Computed values

Formula, Symmetry, Case, Functional, Remark, Result, expt.
Ba5In8Na2Se5, "I4/mmm, #139", (001) facet, r2SCAN meta-GGA, -, surface energy 0.24 J/m², -
B3PS3, "C222_1, #20", -, r2SCAN meta-GGA, -, net moment 0.00 μB per atom, -
CdIn2S4, Fd-3m, -, r2SCAN+rVV10, -, shear modulus 24 GPa; Young's modulus 65 GPa, -
Al3As5In2, "Pmn2_1, #31", -, r2SCAN+rVV10, -, shear modulus 37 GPa; Young's modulus 95 GPa, -
NO27STa7Zn8, "P1, #1", -, r2SCANh, -, calculated least direct gap 4.65 eV; density 6.91 g/cm³; energy above competing phases 77 meV/atom, -
sodalite-type tetracalcium trialuminate, -, -, "a calculation of effective masses (r2SCAN on HSE06's structure, without spin-orbit coupling)", -, "density-of-states mass of the electrons 0.48 mₑ; density-of-states mass of the holes 36.36 mₑ; electrons' least distance to the next band, among the states near their edge 2.27 eV; electron mass in the lightest direction 0.48 mₑ; electron mass in the heaviest direction 0.48 mₑ; distance from the electrons' edge to the other spin's 0.00 eV", -
chalcopyrite copper gallium diselenide, -, -, r2SCAN meta-GGA, -, volume 21.8 Å³ per atom, "volume 21.76 Å³/atom (293 K, diffraction)"
LiO6Pr2Sb, "P2_1/c, #14", -, r2SCAN meta-GGA, -, density 6.62 g/cm³; energy above competing phases -20 meV/atom, -
alpha-tetraselenium tetranitride, -, -, HSE06 hybrid DFT, -, calculated least direct gap 2.74 eV; calculated band gap with spin-orbit coupling 2.73 eV, -
BiCeHf6O32Si8, "I-4, #82", -, r2SCAN meta-GGA, -, density 6.66 g/cm³, -
BaSr2O3, P-3m1, -, r2SCAN meta-GGA, -, net moment 0.00 μB per atom, -
AlMnSi, "C2/c, #15", "(13-1) facet, non-spin-polarized", r2SCAN meta-GGA, -, surface energy 2.01 J/m², -
cubic sodium tantalate, -, -, r2SCAN meta-GGA, -, calculated band gap 2.79 eV, "NaTaO3 (perovskite, Pnma): band gap 4.0 eV (approximate)"
Y2AlSi, P21/m, (10-1) surface, DFT (PBEsol), -, work function 2.78 eV, -
AlPt12Sb3Sn8Te12, "P1, #1", "(-111) facet, slab: large", RPBE, -, adsorption energy of O by RPBE 0.75 eV; adsorption energy of CO by RPBE -0.95 eV; adsorption energy of O less that of CO by RPBE 1.70 eV, -
As2KNi4, "R-3m, #166", -, r2SCAN meta-GGA, -, energy of formation -0.31 eV per atom, -
RbGdTiO4, P-421m, -, r2SCAN meta-GGA, -, volume 14.3 Å³ per atom, -
CsGaO2, "I-42d, #122", -, "r2SCAN+rVV10, for its lowest face", -, surface energy 0.91 J/m²; ionisation energy of the face 3.40 eV, -
Si2Y3, "R-3, #148", compare: mixture, RPBE against the same mixture relaxed again, -, energy in RPBE above the mixture of its competing phases 53 meV per atom, -
GeHf3, "I-4, #82", helium at an interstitial site, r2SCAN meta-GGA, in a cell of 16 atoms, binding energy of one added He atom -1.97 eV; volume that one added He atom takes up 4.4 Å³, -
AlGa2Ir2, "Immm, #71", -, r2SCAN meta-GGA, -, volume 14.0 Å³ per atom, -
Hf2MgN2Se2, "R-3m, #166", -, r2SCAN+rVV10, -, bulk modulus 131 GPa, -
C16Ca4Hg2NaTl, "P-3m1, #164", -, r2SCAN+rVV10, -, energy of formation -0.13 eV per atom, -
O6RuTi2, "P4_2/mnm, #136", -, r2SCAN+U, -, net moment 0.00 μB per atom, -
Cd6IrLa4Sn6, "Im-3m, #229", -, DFT (PBEsol), -, density 8.60 g/cm³; energy above competing phases 24 meV/atom; states at Fermi level 0.40 per eV per atom, -
MgSb4Sc4Te, "Immm, #71", -, r2SCAN+rVV10, -, density 5.34 g/cm³; energy above competing phases 61 meV/atom; cohesive energy 4.29 eV/atom; states at Fermi level 0.14 per eV per atom, -
SZr2, "Amm2, #38", -, "a learned potential, on a structure that the potential relaxed and DFT didn't", -, "volume by a learned potential, on a structure that it relaxed and DFT didn't 19.63 Å³ per atom; formation energy by a learned potential, on a structure that it relaxed and DFT didn't -1.119 eV per atom; energy above rivals by a learned potential, on a structure that it relaxed and DFT didn't 147 meV per atom", -
LiSr3CdAsS3, R3m, -, an optimally tuned hybrid with spin-orbit coupling, -, calculated band gap 2.19 eV, -
As2SrZn2, "P-3m1, #164", -, an optimally tuned hybrid with spin-orbit coupling, -, calculated band gap 1.08 eV, -
KLiCuPO4, P1, -, HSE06 hybrid DFT, -, net moment 0.00 μB per atom, -
CsCuSe2, "Cmcm, #63", -, r2SCAN+rVV10, -, calculated band gap 0.64 eV, -
gallium telluride, "R3m, #160", -, r2SCAN+rVV10, -, bulk modulus 26 GPa, GaTe (C2/m): bulk modulus 30 GPa (lattice constants under pressure)